Computed values

r2SCAN meta-GGA run on barium manganese cobalt phosphide BaMnCoP2 [I-4m2, tetragonal] (remark: doubtful: the cells may be in different spin or electronic states, so their differences needn't come from the stated change) finished: cell volume per atom = 17.9 Å^3/atom
HSE06 hybrid DFT run on Y2Ni2CSi2 [C2/m], at 1.5 GPa finished: cell volume per atom = 15.2 Å^3/atom
vdW-DF2 run on Sr-Au-Ag-Al compound SrAu2AgAl2 [C2/m, monoclinic] finished: cell volume per atom = 23.3 Å^3/atom
DFT (PBEsol) run on Ge7C3 [Imm2, orthorhombic] finished: cell volume per atom = 15.8 Å^3/atom
r2SCAN meta-GGA run on cesium potassium cobalt selenide Cs2KCo3Se6 [C2/m, monoclinic], +2.4% biaxial strain parallel to (100) finished: cell volume per atom = 23.6 Å^3/atom
DFT-LDA run on PdAgO2 [Pmna] finished: cell volume per atom = 12.9 Å^3/atom
AM05 run on SrNiAuZn2 [Cmcm] finished: cell volume per atom = 19.0 Å^3/atom
vdW-DF2 run on ZnTi4C2Sb [P-6m2, hexagonal] finished: cell volume per atom = 15.4 Å^3/atom
DFT (PBEsol) run on Ca2MoInN [P4/mmm] finished: cell volume per atom = 19.5 Å^3/atom
r²SCAN+rVV10 run on PbCdCu2STe3 [Cm, monoclinic] finished: cell volume per atom = 28.1 Å^3/atom
DFT (PBEsol) run on Ta-Cr-Fe compound Ta2CrFe [P4/mmm, tetragonal] finished: cell volume per atom = 14.0 Å^3/atom
r²SCAN-L run on Mo2Ga [I4/mmm] finished: cell volume per atom = 15.4 Å^3/atom
PET-OMAD-S (machine-learned potential) run on Ba-Pd-Cu-Ga compound BaPdCuGa [R3m, rhombohedral], -3% biaxial strain parallel to (0001) finished: cell volume per atom = 21.9 Å^3/atom
optB88-vdW run on ZnTiO3 [P-1] finished: cell volume per atom = 14.2 Å^3/atom
HSE06 hybrid DFT run on platinum indium gallium germanide Pt4InGa3Ge4 [P-43m, cubic] finished: cell volume per atom = 18.3 Å^3/atom
DFT (PBEsol) run on GeSi2 [I41/amd] finished: cell volume per atom = 20.8 Å^3/atom
non-SCC DFTB (tight binding) run on coesite (SiO2), -1.2% biaxial strain parallel to (100) finished: cell volume per atom = 10.8 Å^3/atom [measured: unstrained SiO2 (C2/c): volume = 11.38 Å³/atom (diffraction)]
r2SCAN meta-GGA run on ordered Mg0.75Hg0.25S [P-43m, cubic], +2% biaxial strain parallel to (110) finished: cell volume per atom = 24.0 Å^3/atom
DFT (PBEsol) run on InBi2TeSe3Cl [Cm, monoclinic] finished: cell volume per atom = 27.5 Å^3/atom
rev-vdW-DF2 run on ZrHf2S2Se2Te2 [C2/m, monoclinic] finished: cell volume per atom = 26.8 Å^3/atom
MS-PBEl run on barium vanadium bismuth oxide BaVBiO6 [P312, trigonal] finished: cell volume per atom = 16.2 Å^3/atom
r²SCAN+D3(BJ) run on 2H-WS2 [P63/mmc], -4.5% uniaxial strain along [1-100] finished: cell volume per atom = 17.5 Å^3/atom [measured: unstrained WS2 (P63/mmc): volume = 17.68 Å³/atom (diffraction)]
DFT (PBEsol) run on HgCd5S4Se2 [P-3m1, trigonal] finished: cell volume per atom = 20.6 Å^3/atom
r²SCAN+rVV10 run on nickel selenide NiSe2 [P-3m1, trigonal], +2.4% biaxial strain parallel to (0001) finished: cell volume per atom = 18.4 Å^3/atom [measured: unstrained NiSe2 (Pa-3): volume = 17.67 Å³/atom (diffraction)]